Q: What does AM05 give for monoclinic Ni3Sn4 intermetallic in C2/m, No. 12?
A: The effective isotropic shear modulus μ is 55.9 GPa, the E_iso is 144 GPa, the Poisson coefficient ν in the isotropic approximation is 0.291, the elastic modulus C11 is 204 GPa, the elastic modulus C12 is 75.4 GPa and the elastic modulus C13 is 71.6 GPa.
Measurements on it find a shear modulus of 50 GPa (293 K, from Young's modulus and Poisson's ratio measured in compression), a Young's modulus of 133.3 GPa (293 K, static compression test) and a Poisson's ratio of 0.33 (static compression test).

Task: estimate the BLYP result for PrNi5 in P6/mmm (remark: 4f moments left out).
Answer: net spin moment 0.25 μB per atom

Q: What does MS2 give for chalcopyrite ZnGeAs2 in I-42d?
A: The unit-cell parameter a is 5.637 Å and the lattice parameter c is 11.127 Å.
Experimentally, ZnGeAs2 (I-42d) has a = 5.67 Å (chalcopyrite, X-ray diffraction).

Task: estimate the r2SCAN+D4 result for cubic VN.
Answer: V spin moment 1.03 μ_B

Q: What does revTPSS give for monoclinic Na2CdGe2Se6 in Cc, No. 9?
A: The V/N is 28.1 Å³ per atom.
Experimentally, Na2CdGe2Se6 (Cc) has a volume of 27.11 Å³/atom (296 K, diffraction).

Q: What does PBEsol give for tetragonal Na2ZnGe2Se6 in I4/mcm, No. 140?
A: The V/N is 25.4 Å³ per atom.
As measured, Na2ZnGe2Se6 (I4/mcm) has a volume of 25.62 Å³/atom (293 K, diffraction).

Task: estimate the rVV10 result for hexagonal cerium cobalt boride CeCo3B2 in P6/mmm, No. 191.
Answer: net spin moment 0.00 μB per atom

Task: estimate the revTPSS result for orthorhombic yttrium telluride YTe3 in Cmcm, No. 63.
Answer: V/N 29.7 Å³ per atom

Q: What does LAK give for TiRh in P4/mmm?
A: The V/N is 15.3 Å³ per atom.
As measured, it has a volume of 14.60 Å³/atom (diffraction).

Task: estimate the rev-vdW-DF2 result for bcc Cs.
Answer: V/N 106.7 Å³ per atom
In the lab, it shows a volume of 110.45 Å³/atom (5 K, diffraction).

Task: estimate the revPBE+D3 result for orthorhombic barium ruthenium oxide Ba4Ru3O10 in Cmce, No. 64 (remark: in its own antiferromagnetic order).
Answer: net spin moment 0.00 μB per atom

Task: estimate the rev-vdW-DF2 result for Be3Al2Si6O18 in P6/mcc.
Answer: E_form -2.95 eV atom⁻¹
As measured, it has a formation enthalpy of -9007 kJ/mol (beryl, 298 K).

Q: What does PBEsol+U give for rock-salt SmTe in Fm-3m (4f electrons in the valence)?
A: The elastic modulus C33 is 97.7 GPa, the elastic modulus C44 is 15.7 GPa and the elastic modulus C66 is 15.7 GPa.

Q: What does r2SCAN0 give for A-type Pr2O3 in P-3m1, No. 164 (structure from r2SCAN relaxation) (remark: 4f levels left out)?
A: The calculated E_gap is 6.20 eV.
Experiment gives Pr2O3 (P-3m1) a band gap of 3.9 eV (single crystal, optical absorption edge).

Q: What does r2SCAN give for rock-salt EuS?
A: The E_form is -2.46 eV atom⁻¹.
In the lab, it shows a formation enthalpy of -443.5 kJ/mol.

Task: estimate the AM05 result for delta-CsPbI3 in Pnma, No. 62.
Answer: unit-cell parameter a 10.794 Å, lattice parameter b 4.826 Å and lattice parameter c 18.046 Å
As measured, CsPbI3 (Pnma) has a = 8.864, b = 12.484, c = 8.578 Å (295 K, diffraction, on the paper's own axes).

Q: What does PBEsol give for LiCrGe2O6 in P21/c?
A: The bulk elastic modulus is 107 GPa.

Task: estimate the r2SCANh result for orpiment (As2S3) in P21/c.
Answer: characteristic Debye temperature Θ 181 K
In experiments on As2S3 (amorphous), the Debye temperature is 165 K (low-temperature limit).

Task: estimate the r2SCAN+D4 result for cubic ZnS.
Answer: total (electronic + ionic) dielectric constant 8.4
In the lab, it shows a static permittivity of 8.4 (cubic).

Task: estimate the PBEsol+DMFT at 600 K with a fixed double counting, paramagnetic result for tetragonal FeGa3 intermetallic in P4_2/mnm, No. 136 (structure from r2SCAN relaxation).
Answer: calculated E_gap 0.40 eV

Q: What does HSEsol give for cubic Laves phase GdPt2?
A: The V/N is 18.4 Å³ per atom.
Experiment gives GdPt2 (Fd-3m) a volume of 18.54 Å³/atom (diffraction).

Q: What does r2SCAN+rVV10 give for Ba4B11O20F in Cmc21?
A: The E_form is -2.94 eV atom⁻¹.

Task: estimate the G0W0@r2SCAN, plus r2SCAN's shift by spin-orbit coupling result for orthorhombic mercury chloride HgCl2 in Pnma, No. 62 (after r2SCAN+rVV10 structural relaxation).
Answer: calculated E_gap 5.17 eV
In experiments on HgCl2 (Pnma), the band gap is 4.4 eV.

Q: What does rev-vdW-DF2 give for Ba5(BO3)3F in Pnma?
A: The V/N is 16.1 Å³ per atom.
Measurements on it find a volume of 16.12 Å³/atom (293 K, diffraction).